DFT results

In experiments on ZrO2 (P21/c), the volume is 11.74 Å³/atom (diffraction). Calculations on ZrO2 (R-3m) with rVV10 yield a volume per atom of 13 Å³ per atom.